First-principles data

According to evGW@r2SCAN, AlVO4 (No. 227) has a theoretical energy gap of 6.18 eV. According to rVV10, SeOF2 (No. 11) (at 3 GPa) (remark: without LO-TO splitting) has a highest-frequency Γ mode without LO–TO splitting of 965 cm⁻¹. At the rVV10+U level, ordered LiAlS0.5Se1.5 (No. 5) shows a minimum optical phonon frequency ω_min at the Γ point (imaginary modes negative) of 82.89 cm⁻¹. At the HSE06 level, KBe2BO3F2 (No. 155) shows a theoretical energy gap of 7.87 eV. In experiments on KBe2BO3F2 (R32), the optical gap is 8.43 eV (UV absorption edge). At the PBEsol level, NaZr2PTe2 (No. 166) (on the lattice of NaZr2AsTe2) shows a DOS near E_F (about ±0.2 eV) of 0.299 states/eV per atom. According to BEEF-vdW, ordered RbCd0.5Zn0.5As (No. 187) has a bulk elastic modulus of 24 GPa. At the r²SCAN level, SrLuCuS3 (No. 63) shows a θ_D^el of 249.1 K. At the PET-OMat-S (machine-learned potential) level, ordered Sr0.5Ca0.5RuP (No. 74) (remark: doubtful: the cell and its end members may not have kept one structure) shows a mixing energy relative to SrRuP and CaRuP in the P4/nmm structure of -3.469 meV atom⁻¹. According to r²SCAN, In6AlP7 (No. 119) has a ΔE_f of -0.42 eV per atom. At the r²SCAN level, Ag3Pd (Pm-3m) (remark: without LO-TO splitting) shows a highest-frequency Γ mode without LO–TO splitting of 178 cm⁻¹. At the WC level, Li2IrSb (No. 216) shows a cell volume per atom of 15.0 Å³ per atom. According to PBEsol, full-Heusler Sr2AuBi has a theoretical direct gap E_g,dir of 0.409 eV. At the SevenNet-0 (machine-learned potential) level, ZrAs (No. 194) (started as NiAs type) shows a ΔE_f of -1.14 eV per atom. According to AM05, Sr6STeSe4 (No. 12) (remark: doubtful: it includes the strain energy of another functional's geometry) has a ΔE_f of -1.97 eV per atom. According to SOGGA11, BaCaCuGe (No. 160) has a DOS near E_F (about ±0.2 eV) of 0.819 states/eV per atom and a ⟨v_F⟩ of 2.600 10⁵ m/s. According to LDA, ordered Cs0.5Rb0.5Mg0.5Cd0.5P (No. 25) (remark: doubtful: it includes the strain energy of another functional's geometry) has a mixing energy relative to CsRbMg2P2 and CsRbCd2P2 in the P4mm structure of -12.39 meV atom⁻¹. According to r²SCAN, FeB-type TiSi (-0.5% biaxial strain in the (001) plane) (remark: without LO-TO splitting) has a highest-frequency Γ mode without LO–TO splitting of 472 cm⁻¹. According to PET-OMat-S (machine-learned potential), HfNb2TaN4 (P3m1) has a ΔE_f of -1.25 eV per atom. At the r²SCAN level, BeLi2Cl4 (No. 121) shows a ΔE_f of -1.90 eV per atom. Measurements on BeLi2Cl4 (phase not stated) find a formation enthalpy of -1320 kJ/mol (298 K). At the PBEsol+DMFT level, L12 TiPt3 (Pm-3m) (-1% uniaxial strain along [111]) shows a theoretical energy gap of 0.00 eV. At the HSE06 level, ordered CsSnBrCl1.5I0.5 (No. 38) shows a cell volume per atom of 39.8 Å³ per atom. According to PBEsol, MgLaY (No. 63) has a longitudinal wave speed c_L in a polycrystal of 3.688 km/s, a transverse sound velocity v_t of the polycrystalline aggregate of 2.091 km/s and a θ_D^el of 223.6 K. According to HSE06, Ti6O (No. 162) (-1% biaxial strain in the (11-20) plane) has a minimum optical phonon frequency ω_min at the Γ point (imaginary modes negative) of 176.0 cm⁻¹. At the PET-MAD-S 1.6 (machine-learned potential) level, InGaAlSb3 (No. 36) shows an isotropic shear modulus μ (Hill approximation) of 25.18 GPa, a Young's modulus (Voigt–Reuss–Hill average) of 64.07 GPa, a polycrystalline Poisson's ratio ν (Hill average) of 0.272, a theoretical Vickers hardness (H_v, empirical model) of 3.802 GPa, a longitudinal wave speed c_L in a polycrystal of 3.959 km/s and a transverse sound velocity v_t of the polycrystalline aggregate of 2.214 km/s.